Simulation summary

DFT-LDA gives Hf2IrRhFe2Ga2 (space group No. 115) a calculated energy band gap of 0.00 eV. HSE06 hybrid DFT predicts that AlB2-type CrB2 (biaxial ε∥ = -1%, (0001) plane) has a calculated energy band gap of 0.00 eV. Measurements on unstrained CrB2 (P6/mmm) find a band gap of 0 eV (a metal, no gap). HSE06 hybrid DFT predicts that SrRu2O6 (strontium ruthenium oxide) (space group No. 162) (biaxial ε∥ = +0.75%, (11-20) plane) has a calculated energy band gap of 0.00 eV. Experiment gives unstrained SrRu2O6 (P-31m) a band gap of 0.4 eV (single crystal, 10 K, Ru L3 RIXS). HSE06+D3(BJ) gives I (space group I4/mmm) (at 2 GPa) a calculated energy band gap of 0.00 eV. Experiment gives I (phase not stated) at ambient pressure a band gap of 1.3 eV (approximate). HSE06 hybrid DFT gives Pb3CdSe4 (lead cadmium selenide) (space group No. 123) a calculated energy band gap of 0.45 eV. HSE06 hybrid DFT gives InPbBi intermetallic (space group No. 62) a calculated energy band gap of 0.00 eV. HSEsol gives WMo3S2Se6 (space group No. 187) a calculated energy band gap of 0.88 eV. HSE06+D3(BJ) gives C6H4BCl3N2Se (space group C2/m) a calculated energy band gap of 2.48 eV.